Calculated properties

We ran HSE06 hybrid DFT on stannite Cu2HgSnSe4 (I-42m) and found that its volume is 24.9 Å³ per atom. In the lab, it shows a volume of 24.25 Å³/atom (diffraction).

We ran PET-MAD-S 1.6 (machine-learned potential) on Ag2ZnAsSe2S2 (C2) and found that its volume is 23.9 Å³ per atom.

We ran MACE-MPA-0 (machine-learned potential) on Co2Pd6Ni (Fmmm) and found that its volume is 14.1 Å³ per atom.

We ran HISS on Sr2Pd6Ga (C2/m) and found that its volume is 19.3 Å³ per atom.

When Ca3N2 (calcium nitride) (C2/m) is calculated with HSE06 hybrid DFT, the volume is 17.2 Å³ per atom.

When CoBiS2 (C2/m) is calculated with HSE06 hybrid DFT, the volume is 19.7 Å³ per atom.

When NaZrS2 (R-3m) is calculated with r2SCAN meta-GGA, the volume is 19.8 Å³ per atom.

We ran DFT (PBEsol) on CdHg4S5 (Cm) and found that its volume is 25.2 Å³ per atom.

When Ta2AuAl (I4/mmm) is calculated with DFT (PBEsol), the volume is 16.5 Å³ per atom.

We ran r2SCAN-L on NbMoPt4 (Pmmm) and found that its volume is 15.7 Å³ per atom.

When In8GaSn6 (R-3) is calculated with r2SCAN meta-GGA (remark: doubtful: it relaxed to a cell whose proportions differ from the given one's by over 8%), the volume is 27.5 Å³ per atom.

When scandium aluminate perovskite (Pnma) is calculated with r2SCAN+D3(BJ)-ATM, the volume is 9.2 Å³ per atom. As measured, ScAlO3 (Pnma) has a volume of 9.30 Å³/atom (283 K, diffraction).

We ran SevenNet-0 (machine-learned potential) on AgZnPO4 (I-4) and found that its volume is 14.8 Å³ per atom. In experiments on AgZnPO4 (P21/c), the volume is 14.08 Å³/atom (296 K, diffraction).

When AuIn2 (I4/mcm) is calculated with PET-OMat-S (machine-learned potential) (remark: doubtful: it relaxed to a cell whose proportions differ from the given one's by over 8%), the volume is 23.6 Å³ per atom. When AuIn2 (Fm-3m) is measured, the volume is 22.91 Å³/atom (diffraction).

When NaLiO2 (P63/mmc) is calculated with HSE06 hybrid DFT, the volume is 10.1 Å³ per atom.

We ran PET-MAD-S 1.6 (machine-learned potential) on InAl3P2Sb2 (Cm) and found that its volume is 26.1 Å³ per atom.

When Ga6Al2P4SbAs3 (Cm) is calculated with DFT (PBEsol), the volume is 22.1 Å³ per atom.

When Sn2SiGeS4Se4 (P1) is calculated with MACE-MPA-0+D3(BJ) (machine-learned potential), the volume is 22.2 Å³ per atom.

When TiNiCo6 (Fm-3m) is calculated with MACE-MPA-0 (machine-learned potential), the volume is 11.3 Å³ per atom.

When MgPdGa (P-62m) is calculated with SevenNet-0 (machine-learned potential), the volume is 16.8 Å³ per atom.

When SrMgCu2Zn2 (P-3m1) is calculated with SevenNet-0 (machine-learned potential), the volume is 20.1 Å³ per atom.

We ran SevenNet-l3i5 (machine-learned potential) on Ti2W2CrMoCo10 (Imm2) and found that its volume is 12.0 Å³ per atom.

We ran r2SCAN meta-GGA on Ta3W2C5 (Immm) and found that its volume is 10.8 Å³ per atom.

When PbSe (Cmcm) is calculated with r2SCAN-L, the volume is 30.1 Å³ per atom. As measured, PbSe (Fm-3m) has a volume of 28.45 Å³/atom (120 K, diffraction).